Calculated properties

mBEEF run on Ba2CuFeO3S (P4/nmm, no. 129), -1.2% biaxial strain in the (100) plane finished: magnetic moment per atom = 0.62 Bohr magnetons per atom
MACE-MPA-0 (machine-learned potential) run on La2NiPdZn (Imm2, no. 44) finished: formation enthalpy = -0.55 eV atom⁻¹
r2SCAN+D3(BJ) run on TaSe2 (P-6m2), +4.5% biaxial strain in the (0001) plane finished: mean atomic volume = 23.6 Å^3/atom [measured: unstrained TaSe2 (P63/mmc): volume 21.67 Å³/atom (diffraction)]
DFT-PBEsol run on MgCoIrSn (F-43m), +3% biaxial strain in the (110) plane, other dimensions held finished: average in-plane stress (σ_xx + σ_yy)/2 (tensile > 0) = 9.628 GPa
HSEsol+SOC run on ordered LaScHf0.5Zr0.5Pt2 (C222, no. 21), +4.5% shear strain between [100] and [001] finished: density of states N(E) averaged over approximately E_F ± 0.2 eV = 0.720 states/eV per atom
HSE06+D3(BJ) run on C6H14P4O4Te2 (P-1) finished: computed bandgap energy = 1.13 eV
hybrid DFT (HSE06) run on BaI2MgS2Sr (Cmmm, no. 65) finished: computed bandgap energy = 3.24 eV
DFT-PBEsol run on Cu2HfMnS4 (I-42m, no. 121), -1% biaxial strain in the (010) plane finished: CBM effective mass = 0.82 m_e
rev-vdW-DF2 run on Hf2PtS6 (R-3, no. 148) finished: shear modulus (VRH average) = 18.93 GPa, Hill-averaged Young's modulus = 48.23 GPa, single-crystal elastic constant C11 = 105.6 GPa, single-crystal elastic constant C12 = 39.70 GPa, single-crystal elastic constant C13 = 13.22 GPa
MACE-MPA-0 (machine-learned potential) run on InNiSc2 (P4/mmm, no. 123) (remark: without LO-TO splitting) finished: highest phonon wavenumber at q = 0 (without LO–TO splitting) = 207 cm^-1
DFT (r2SCAN) run on Hg3Pb2S4Se (R3m, no. 160) finished: theoretical density = 6.707 g/cm^3, average distance from each atom to its closest neighbor = 2.657 Å, cell length a = 4.266 Å, unit-cell edge length c = 57.66 Å, mean distance d_avg of the 4 nearest atoms from the Hg site = 2.605 Å
PBEsol+DMFT run on AuPd2Ta (I4/mmm, no. 139), on the lattice of TaPd2Cu finished: maximum long-time d-shell magnetic moment in the paramagnetic phase = 0.022 μ_B, maximum equal-time d-shell moment = 0.776 μ_B, m*/m_band = 1.009
DFT (r2SCAN) run on Cd5S2Se3SnTe (Cm, no. 8), +3% shear strain between [010] and [100] finished: density of states N(E) averaged over approximately E_F ± 0.4 eV = 0.061 states/eV per atom, ΔE vs. the undeformed cell = 2.065 meV atom⁻¹, shear stress = 0.907 GPa
DFT-PBEsol run on ordered Mn3Si0.5Ge0.5C (I-42m, no. 121), +2% biaxial strain in the (001) plane (remark: doubtful) finished: magnetic moment per atom = 0.18 Bohr magnetons per atom
DFT (r2SCAN) run on ZrVSi (P-62m) finished: magnetic moment per atom = 0.52 Bohr magnetons per atom
PET-OMat-S (machine-learned potential) run on Ag2Bi3In (Amm2, no. 38) (remark: doubtful: it relaxed to a cell whose proportions differ from the given one's by over 8%) finished: lowest zone-centre optic mode frequency (negative when imaginary) = -37.63 cm^-1
HSE06+D3(BJ) run on C14H10N4O4 (P-1, no. 2) (remark: doubtful) finished: CBM effective mass = 4.52 m_e
hybrid DFT (HSE06) run on N8Pb3Si3 (P-6, no. 174), +0.8% biaxial strain in the (0001) plane finished: computed bandgap energy = 1.22 eV
DFT (r2SCAN) run on Ca2N2Br (C2/c), +1% biaxial strain in the (010) plane finished: cell length a = 14.56 Å, unit cell dimension b = 3.903 Å, unit-cell edge length c = 6.606 Å, theoretical density = 3.411 g/cm^3, average distance from each atom to its closest neighbor = 2.031 Å, shortest bond length from Ca to its first coordination sphere = 2.238 Å
r2SCAN+rVV10 run on SnAsSe (Pnna), on the lattice of GeAsSe finished: average distance from each atom to its closest neighbor = 2.487 Å, mean distance d_avg of the 4 nearest atoms from the Sn site = 2.554 Å
SG4 run on Al3As2Ga3Sb4 (P3m1, no. 156) finished: computed bandgap energy = 0.00 eV
rMS-RPBEl run on FeIrPt6 (I4/mmm, no. 139) finished: density of states N(E) averaged over approximately E_F ± 0.2 eV = 0.761 states/eV per atom, spin polarization near E_F = 8.85 %, maximum local spin moment = 3.399 μ_B
DFT-PBEsol run on Ni5PdSi3 (Amm2, no. 38) finished: mean atomic volume = 11.3 Å^3/atom
DFT (LDA) run on PtSe8Sn2V (P-3m1, no. 164) (remark: doubtful: it includes the strain energy of another functional's geometry) finished: formation enthalpy = -0.38 eV atom⁻¹
DFT (r2SCAN) run on Hg3Ta (P-6m2, no. 187), on the lattice of TaAu3 finished: bulk modulus B = 222 GPa
DFT (LDA) run on Ge8H26Al2N4 (P-1) (remark: doubtful: it includes the strain energy of another functional's geometry) finished: formation enthalpy = -0.11 eV atom⁻¹
PBEsol0 run on C7H3F2N (P21/m) finished: computed minimum direct band gap = 5.359 eV
DFT (r2SCAN) run on HfNi (R-3m, no. 166) finished: theoretical density = 11.73 g/cm^3, average distance from each atom to its closest neighbor = 2.598 Å, cell length a = 3.332 Å, unit-cell edge length c = 10.48 Å, closest interatomic contact involving nickel = 2.598 Å
SevenNet-0 (machine-learned potential) run on Cl6K2NaU (Fm-3m, no. 225) finished: formation enthalpy = -1.89 eV atom⁻¹
SevenNet-0 (machine-learned potential) run on Co2Mg3Y4 (P2/m, no. 10) finished: mean atomic volume = 24.0 Å^3/atom
DFT (LDA) run on Ge2I6Sr (C2/m, no. 12), -1% biaxial strain in the (001) plane finished: CBM effective mass = 0.41 m_e
evGW@r2SCAN run on Cd3Hg2Te5 (Imm2) finished: computed bandgap energy = 0.78 eV